Simulation summary

| Compound | Symmetry | Functional | Calculated band gap E$_{g}$ [eV] | lab value |
|---|---|---|---|---|
| orthorhombic Cu$_{2}$ZrO$_{5}$ | Fdd2, no. 43 | DFT (r2SCAN) | 0.8 | - |
| trigonal Cr$_{2}$Bi$_{3}$ | P$\bar{3}$m1, no. 164 | r²SCAN+rVV10 | 0.0 | - |
| Mo3NH2 | P-6m2 | DFT (r2SCAN) | 0.0 | - |
| rhombohedral NaAl(CO$_{3}$)$_{2}$ | R$\bar{3}$, no. 148 | hybrid DFT (HSE06) | 6.9 | - |
| rock-salt SrTe | Fm-3m | r²SCAN+rVV10 | 2.1 | smallest direct gap = 3.6 eV (optical spectroscopy) |
| tetragonal Zn$_{3}$TeSe$_{2}$ | I$\bar{4}$m2, no. 119 | hybrid DFT (HSE06) | 2.1 | - |
| rhombohedral Ga$_{2}$TeSe | R3m, no. 160 | DD-RSH-CAM with spin-orbit coupling | 1.4 | GaTe0.5Se0.5 (alloy, monoclinic, C2/m): band gap = 1.8 eV (nanostructure, photoluminescence) |
| cubic Sc$_{3}$Al$_{5}$O$_{12}$ | Ia$\bar{3}$d, no. 230 | GW (G₀W₀@r²SCAN) | 7.0 | - |
| trigonal Sc$_{2}$Ti$_{3}$IrO$_{12}$ | P312, no. 149 | r²SCAN+U | 0.6 | - |
| rhombohedral RhSiSe$_{3}$Cl | R$\bar{3}$, no. 148 | r²SCAN+rVV10 | 1.4 | - |
| tetragonal MgAl$_{2}$O$_{4}$ | I$\bar{4}$2d, no. 122 | DFT (r2SCAN) | 4.8 | - |
| orthorhombic Ba$_{2}$IrO$_{5}$ | Pnma, no. 62 | hybrid DFT (HSE06) | 2.0 | - |